compound; symmetry; system; lab value; theory; result
monoclinic PbHgBr4; C2/m, monoclinic; -; -; HSE06; computed E_gap 2.44 eV
rhombohedral Li2V3Os3; R32, rhombohedral; -; -; r2SCAN; magnetic moment per atom 0.00 μB/atom
Ba(N3)2; C2/m; -; -; HSE06; computed E_gap 3.84 eV
rhombohedral Na8Pd3As; R-3m, rhombohedral; -; -; r2SCAN; "photon-energy span of the hyperbolic band 0.00 eV; chroma C* 1; L* 71; CIELAB a* 1; color coordinate b* 0.00; minimum plasma frequency over polarization directions 2.18 eV"
tetragonal ThSnPo; I4/mmm, tetragonal; -; -; r2SCAN; smallest principal value of the phonon-limited resistivity tensor at 300 K 20.87 micro-ohm cm
rhombohedral CuCrF6; R-3, rhombohedral; -; -; r²SCAN+U; formation enthalpy -2.38 eV/atom
trigonal Tb5O4I3Cl4; P3, trigonal; -; -; r²SCAN+rVV10; formation enthalpy -3.04 eV/atom
beta-Li3VO4; -; -; optical gap = 3.87 eV (single crystal, UV-visible transmission edge); HSE06; computed E_gap 5.75 eV
cubic NaTcO3; Pm-3m, cubic; -; -; r²SCAN, for the best-conducting or the mean polarisation; ħω_p of the lowest plasmon (most conductive polarisation or polarisation average) 2.40 eV
rhombohedral NH3F; R-3m, rhombohedral; -; -; r²SCAN+D3; "crystal density 1.52 g/cc; energy above the lowest-energy combination of other phases 128 meV per atom"
orthorhombic NaSnVO4; Cmcm, orthorhombic; -; -; r²SCAN with spin-orbit coupling; "spin splitting at the top of the valence band with the r2SCAN meta-GGA 0.000 meV; Rashba parameter at the VBM (r2SCAN) 0.00 eV Å; r2SCAN spin splitting at the conduction band minimum 0.000 meV; r²SCAN conduction-band-edge Rashba constant 0.00 eV Å; valley splitting at the valence band maximum (r2SCAN) 0.000 meV"
monoclinic AgP8I; P21/m, monoclinic; -; -; r2SCAN; cell volume per atom 24.3 Å3/atom
rhombohedral Y2Ru2Te; R-3m, rhombohedral; -; -; r2SCAN; "√⟨v_F²⟩ 3.78 10⁵ m/s; intermediate-to-minimum plasma frequency ratio 2.2"
tetragonal K4Ga3AlSi4O16; I-4, tetragonal; -; -; PBEsol; cell volume per atom 15.2 Å3/atom
orthorhombic RbClO4; -; -; volume = 16.82 Å³/atom (diffraction); r2SCAN; cell volume per atom 16.7 Å3/atom
cubic PtZnGa; F-43m, cubic; wavelength: 532, thickness: 10; -; PBE; "minimum plasma frequency over polarization directions 7.84 eV; R(532 nm) 72 %; −ε1/ε2 at 532 nm 1.46; L* 89; CIELAB a* -2; color coordinate b* 22"
tetragonal NbBO4; I-4, tetragonal; -; -; r2SCAN; magnetic moment per atom 0.00 μB/atom
orthorhombic Y7C3OI6; Pmma, orthorhombic; -; -; r²SCAN+rVV10; ratio of the highest to the intermediate plasma energy ħω_p 1.9
tetragonal NaB5C; I4/mmm, tetragonal; -; -; r2SCAN; computed direct band gap 1.55 eV
trigonal AcZnSnH; P3m1, trigonal; -; -; r²SCAN, averaged at 300 K; direction-averaged hole mass 0.14 mₑ
tetragonal Tl2MgSiSe4; I-42m, tetragonal; -; -; an optimally tuned hybrid (PBE-based); "tuned fraction of short-range exact exchange 31.5 %; position variance ⟨r²⟩ − ⟨r⟩² of the tuning Wannier function 3.05 Å²"
rhombohedral CaPb3S4; R-3m, rhombohedral; -; -; r2SCAN; magnetic moment per atom 0.00 μB/atom
orthorhombic RbY2CuS4; Cmcm, orthorhombic; -; -; HSE06; computed E_gap 1.93 eV
Cs3AsO4; I-42m; gap: HSE06, wavelength: 589, thickness: 500; -; r²SCAN with independent particles and HSE06's gap, at 589 nm; "sub-direct-gap refractive index n(589 nm) 1.68; Δn at 589 nm (for hν < direct Eg) 0.004"
rhombohedral Rb2Sn2O3; R-3m, rhombohedral; -; -; an optimally tuned hybrid with spin-orbit coupling; computed E_gap 2.50 eV
tetragonal Na2ZnSnS4; I-4, tetragonal; -; -; at 0 K, r²SCAN; "largest component of the clamped Pockels tensor 3.13 pm/V; largest product of refractive index cubed and clamped Pockels coefficient 28.2 pm/V; clamped (n³r/ε)_max with ε along the field 3.86 pm/V"
tetragonal LaCuBi2; P4/nmm, tetragonal; -; -; r²SCAN+rVV10; cell volume per atom 26.4 Å3/atom
SrCu2SiSe4; I222; -; -; r2SCAN; formation enthalpy -0.84 eV/atom
orthorhombic Y3Sn5Bi2; Cmmm, orthorhombic; -; -; r²SCAN+rVV10, for the best-conducting or the mean polarisation; ħω_p of the lowest plasmon (most conductive polarisation or polarisation average) 14.14 eV
tetragonal SrCoO3; I4/mmm, tetragonal; -; SrCoO3 (perovskite, Pm-3m): density = 5.605 g/cm³ (from unit-cell volume); r2SCAN; "crystal density 5.74 g/cc; energy above the lowest-energy combination of other phases 85 meV per atom; cohesive energy (E_coh) 4.96 eV/atom; D(EF) 0.18 per eV per atom"
orthorhombic KCdScTe3; Cmmm, orthorhombic; -; -; r2SCAN; "crystal density 4.70 g/cc; cohesive energy (E_coh) 3.24 eV/atom"
hexagonal KW3O9; P6/mmm, hexagonal; -; -; r²SCAN, from the Fermi surface; average plasma frequency ωp 3.58 eV